Q: What does DFT-HSE06 give for PbC2N2S2 [No. 15]?
A: The lattice constant a is 9.933 Å, the lattice constant b is 6.562 Å and the lattice constant c is 8.350 Å.
Experiment gives it a = 9.661, b = 6.544, c = 8.253 Å (X-ray diffraction, on the paper's own axes).

Q: What does DFT-PBEsol give for Nb5Fe [P4/mmm]?
A: The lattice constant a is 3.195 Å and the lattice constant c is 9.583 Å.

Q: What does DFT-PBEsol give for BaPd2Al [No. 59]?
A: The lattice constant a is 4.320 Å, the lattice constant b is 6.959 Å, the lattice constant c is 6.196 Å, the density is 6.723 g/cm³, the mean distance to the nearest neighbour is 2.746 Å and the shortest distance between two atoms is 2.554 Å.

Q: What does DFT-r2SCAN give for InGa2N2As [Imm2]?
A: The lattice constant a is 3.490 Å, the lattice constant b is 3.629 Å, the lattice constant c is 15.12 Å, the density is 6.193 g/cm³, the mean distance to the nearest neighbour is 2.103 Å and the shortest distance between two atoms is 2.001 Å.

Q: What does DFT-r2SCAN give for NiAs-type NiPo?
A: The lattice constant a is 4.173 Å, the lattice constant c is 5.353 Å, the density is 11.01 g/cm³, the mean distance to the nearest neighbour is 2.716 Å and the shortest distance between two atoms is 2.677 Å.
In the lab, it shows a = 3.95, c = 5.68 Å (NiAs type, 298 K).

Q: What does DFT-r2SCAN give for a 2D slab of Zr3S5Te?
A: The lattice constant a is 12.98 Å, the lattice constant b is 22.47 Å and the height between the outermost atoms is 3.304 Å.

Task: estimate the DFT-r2SCAN result for a vanadium dopant on a zirconium site in WC-type ZrTe (site fraction 1/18).
Answer: lattice constant a 3.807 Å, lattice constant c 3.855 Å, mean distance from the doped site to its 6 nearest neighbours 2.893 Å and change in volume per atom -0.266 %

Q: What does DFT-PBEsol give for a zinc dopant on a nickel site (site 2 of 3) in Fe3Ni5 [No. 65] (site fraction 1/20)?
A: The lattice constant a is 6.993 Å, the lattice constant b is 7.063 Å, the lattice constant c is 3.490 Å, the mean distance from the doped site to its 12 nearest neighbours is 2.504 Å and the change in volume per atom is 0.635 %.

Task: estimate the DFT-r2SCAN result for InAl2B2As5 [No. 8].
Answer: lattice constant a 6.614 Å, lattice constant b 3.818 Å and lattice constant c 16.19 Å

Task: estimate the DFT-r2SCAN result for BaLaAuTe3 [Cmcm].
Answer: lattice constant a 4.588 Å, lattice constant b 15.20 Å and lattice constant c 11.87 Å

Q: What does DFT-r2SCAN give for a phosphorus dopant on an oxygen site (1-fold site) in RbInW2O8 [No. 164] (12.5% P substitution)?
A: The lattice constant a is 5.926 Å, the lattice constant c is 7.606 Å, the mean distance from the doped site to its nearest neighbour is 2.293 Å and the change in volume per atom is 2.125 %.

Q: What does DFT-r2SCAN give for an aluminum dopant on a magnesium site in MgBeZn2O4 [No. 121] (site fraction 1/4)?
A: The lattice constant a is 4.360 Å, the lattice constant c is 8.765 Å, the mean distance from the doped site to its 4 nearest neighbours is 1.818 Å and the change in volume per atom is 0.416 %.

Q: What does DFT-PBEsol give for ZrFe4Si2 [No. 136]?
A: The lattice constant a is 6.842 Å, the lattice constant c is 3.662 Å, the density is 7.184 g/cm³, the mean distance to the nearest neighbour is 2.342 Å and the shortest distance between two atoms is 2.278 Å.
As measured, ZrFe4Si2 (P42/mnm) has a = 6.992, c = 3.755 Å (tetragonal ZrFe4Si2-type, powder x-ray diffraction) and a density of 6.63 g/cm³.

Q: What does DFT-r2SCAN give for a sodium dopant on a strontium site (site 1 of 2) in RaSr3S4 [No. 65] (site fraction 1/12)?
A: The lattice constant a is 8.739 Å, the lattice constant b is 12.38 Å, the lattice constant c is 4.377 Å, the mean distance from the doped site to its 6 nearest neighbours is 3.025 Å and the change in volume per atom is -0.604 %.

Q: What does DFT-r2SCAN give for a scandium dopant on a barium site in Ba2LaNbO6 [No. 12] (site fraction 1/6)?
A: The lattice constant a is 10.29 Å, the lattice constant b is 6.077 Å, the lattice constant c is 6.032 Å, the mean distance from the doped site to its 5 nearest neighbours is 2.131 Å and the change in volume per atom is -2.499 %.

Task: estimate the DFT-r2SCAN result for a strontium dopant on a rubidium site (6-fold site) in Rb3RhH6 [No. 225] (site fraction 1/12).
Answer: lattice constant a 8.649 Å, mean distance from the doped site to its 6 nearest neighbours 2.600 Å and change in volume per atom -1.597 %